Ga3Al2Sb5 [Cm]; GGA-PBE; lattice parameter a: 7.623 Å; lattice constant b: 4.403 Å; unit-cell parameter c: 18.11 Å
SrSO3 [P21/m]; GGA-PBEsol; lattice parameter a: 4.403 Å; lattice constant b: 5.250 Å; unit-cell parameter c: 6.255 Å
ilmenite-type magnesium metagermanate; r2SCANh; calculated bandgap energy: 5.2 eV [lab value: MgGeO3 (Pbca): optical gap = 5.68 eV (polycrystal, 295 K, diffuse reflectance)]
orthorhombic ZrTiN₂Cl₂ [Pmm2, No. 25]; r2SCAN+rVV10; calculated bandgap energy: 1.3 eV
rock-salt EuS [Fm-3m], Sb substituting for S, 25% Sb; PBE+U; density of states within about 0.4 eV of the Fermi energy: 0.594 states/eV per atom; spin polarisation near the Fermi level: 85.74 %; net spin magnetisation per cell: 27.15 μ_B; largest local spin magnetic moment μ_spin: 6.841 μ_B
(101̄0) 2H-silicon carbide surface, H-terminated 13.3 Å slab; DFT-LDA; ionisation energy: 5.1 eV
monoclinic ordered In₀.₄Ga₀.₆Sb [Cm, No. 8], neutral In vacancy defect (Vac_In) (site 2 of 2), calculated in a cell of 30 atoms; GGA-PBE (remark: doubtful: the moment doesn't fit the electron count, so bands are partly filled on this k-mesh); net spin magnetisation per cell: 0.553 μ_B; largest local spin magnetic moment μ_spin: 0.047 μ_B
tetragonal Pb₂ZrGeO₆ [I4mm, No. 107], substitutional N impurity at the O site (N_O) (site 3 of 3), x_N = 16.7%; mBJ; net spin magnetisation per cell: 1 μ_B; largest local spin magnetic moment μ_spin: 0.705 μ_B
rhombohedral lithium hexafluoroarsenate [R3̄, No. 148], substitutional Si impurity at the As site (Si_As), 1/4 substitution; PET-OMat-S (machine-learned potential); substitutional energy: -2.6 eV
monoclinic Cd₄S₂SeTe [Cm, No. 8]; GGA-PBEsol; bulk elastic modulus: 52 GPa
(100) monoclinic GaAlS₃ surface [C2/m, No. 12], 22.7 Å thin film; GGA-PBE; surface formation energy: 0.2 J m-2
In2AlSb3 [I-4m2], (100) surface, 6.9 Å film; GGA-PBE; surface formation energy: 0.4 J m-2
(112̄0) rhombohedral ordered Ga₀.₅Al₀.₅Sb surface [R3m, No. 160], 8.8 Å thin film; r²SCAN; electron affinity: 4.0 eV
(112̄0) hexagonal RuNiAl₆ surface [P6̄m2, No. 187], 10.4 Å thin film; GGA-PBE; calculated bandgap energy: 0.0 eV
orthorhombic Ga₂Al₂As₃P [Fmm2, No. 42]; SevenNet-l3i5 (machine-learned potential); bulk elastic modulus: 68 GPa
tetragonal rhenium nitride tetrachloride [I4, No. 79]; r2SCAN+rVV10; lattice parameter a: 8.185 Å; unit-cell parameter c: 4.015 Å [lab value: a = 8.267, c = 4.051 Å (crystal structure determination)]
monoclinic ordered Al₀.₅Ga₀.₅As [Cm, No. 8], substitutional Hg impurity at the Ga site (Hg_Ga) (site 3 of 3), 1/9 substitution; revPBE+D3(BJ) (remark: doubtful); net spin magnetisation per cell: 0.234 μ_B; largest local spin magnetic moment μ_spin: 0.030 μ_B
monoclinic GeSi₅C₅Sn [Cm, No. 8]; r²SCAN; calculated widest band gap in the vicinity of the Fermi level: 0.306 eV; calculated energy gap between occupied and unoccupied states: 0.306 eV
rhombohedral K₄ZnAsP [R3m, No. 160], substitutional Al impurity at the Zn site (Al_Zn), 1/4 substitution; SevenNet-l3i5 (machine-learned potential); substitutional energy: 0.3 eV
alpha-BiBO [C2, No. 5], neutral O vacancy defect (Vac_O) (site 1 of 3), supercell size: 30 atoms, reference: pure elements; GGA-PBE; formation enthalpy: 5.9 eV
(112̄0) trigonal Cu₂GaAlO₄ surface [P3̄m1, No. 164], 5.8 Å thin film; GGA-PBEsol; ⟨dNN⟩: 1.829 Å; slab thickness between the outermost nuclei: 4.639 Å; separation of the closest pair of atoms: 1.771 Å
WMoS4 [Pmma]; PBE+D3(BJ); volume: 17 A^3/atom
(100) orthorhombic Si₃CGe₂ surface [Imm2, No. 44], 3.6 Å thin film; GGA-PBEsol; electron affinity: 4.3 eV
Nowotny–Juza lithium zinc phosphide; r²SCAN; bulk elastic modulus: 69 GPa
antiperovskite Sc₃AlC [Pm3̄m, No. 221], neutral C vacancy defect (Vac_C), calculated in a cell of 40 atoms; GGA-PBE; density of states within about 0.4 eV of the Fermi energy: 0.373 states/eV per atom
InC [P63/mmc], (0001) surface, 10.0 Å film; GGA-PBEsol; electron work function: 4.3 eV
Mo2Se3Te [P3m1], neutral H interstitial, 24-atom cell; PBE+D3(BJ) (remark: doubtful); net spin magnetisation per cell: 0.264 μ_B; largest local spin magnetic moment μ_spin: 0.066 μ_B
monoclinic NbWS₂Te₂ [Cm, No. 8], nanosheet, 2 layers thick; rev-vdW-DF2 (remark: doubtful); electron work function: 5.0 eV
hexagonal ordered W₀.₅Mo₀.₅N [P6₃/mmc, No. 194], substitutional Sn impurity at the Mo site (Sn_Mo), x_Sn = 12.5%; r2SCAN+rVV10; density of states within about 0.4 eV of the Fermi energy: 0.393 states/eV per atom
Cd3Zn3SSe5 [P3m1], neutral Se vacancy (site 4 of 5), 36-atom cell; HSE06@PBE; calculated widest band gap in the vicinity of the Fermi level: 1.624 eV; calculated energy gap between occupied and unoccupied states: 1.624 eV
(0001) hexagonal diamond silicon surface, H-terminated 6.3 Å slab; HSE06@PBE; calculated Eg^dir: 2.488 eV [lab value: bulk Si (Fd-3m): smallest direct gap = 3.5 eV (298 K, at zone centre)]
orthorhombic NaLi₂C₃ [Imm2, No. 44]; GGA-PBEsol; polycrystalline longitudinal sound velocity: 6.051 km s⁻¹; S-wave velocity of the polycrystalline material: 3.296 km s⁻¹; Debye temperature from elastic constants: 451.1 K